Computed values

Task: estimate the GFN1-xTB (tight binding) result for Ge$_{2}$Si (No. 63).
Answer: volume 23.5 Å³/atom

Q: What does GGA-PBEsol give for Fe$_{3}$Al (No. 194) (pressurized to 12 GPa)?
A: The volume is 11.0 Å³/atom.

Task: estimate the RPBE result for In4P3As (R-3m).
Answer: volume 23.0 Å³/atom

Q: What does DFT-LDA give for PtCo$_{6}$CuAl$_{8}$ (No. 47)?
A: The volume is 11.6 Å³/atom.

Task: estimate the DFT-LDA result for AuCrS2 (R-3m).
Answer: volume 17.4 Å³/atom
Measurements on AuCrS2 (R3m) find a volume of 18.78 Å³/atom (diffraction).

Task: estimate the GGA-PBEsol result for AuI (F-43m).
Answer: volume 32.3 Å³/atom
In the lab, AuI (P42/ncm) shows a volume of 32.48 Å³/atom (diffraction).

Q: What does GGA-PBEsol give for M'-YTaO$_{4}$ (under biaxial strain of +1% in the (100) plane)?
A: The volume is 12.3 Å³/atom.
In the lab, unstrained YTaO4 (P2/c) shows a volume of 12.25 Å³/atom (diffraction).

Q: What does SevenNet-l3i5 (machine-learned potential) give for Cr3GaB4 (Pmmm) (+1.2% biaxial strain in the (001) plane)?
A: The volume is 9.0 Å³/atom.

Task: estimate the PBE+D3 result for KBe$_{2}$BO$_{3}$F$_{2}$ (No. 155) (relaxed from C2).
Answer: volume 12.0 Å³/atom
Experiment gives it a volume of 11.78 Å³/atom (diffraction).

Q: What does MACE-MPA-0 (machine-learned potential) give for CsKZnSe$_{2}$ (No. 115)?
A: The volume is 33.9 Å³/atom.

Q: What does DFT-LDA give for HgZnTe$_{2}$ (No. 156)?
A: The volume is 30.5 Å³/atom.

Task: estimate the r²SCAN result for NbSn3S8 (R-3m).
Answer: volume 23.5 Å³/atom

Task: estimate the PET-MAD-S 1.6 (machine-learned potential) result for FeSi-type RhSn (+1% strain applied along the [110] axis).
Answer: volume 17.1 Å³/atom
Measurements on unstrained RhSn (P213) find a volume of 16.90 Å³/atom (diffraction).

Task: estimate the PBE+D3 result for BiS$_{2}$ (No. 12) (under biaxial strain of -2% in the (001) plane).
Answer: volume 24.0 Å³/atom

Q: What does GGA-PBE give for TiO$_{2}$ (No. 62)?
A: The volume is 17.0 Å³/atom.
Experimentally, TiO2 (P42/mnm) has a volume of 10.39 Å³/atom (300 K, diffraction).

Task: estimate the GGA-PBEsol result for Ba2ZrTiO6 (P4/mmm) (at 8 GPa).
Answer: volume 13.1 Å³/atom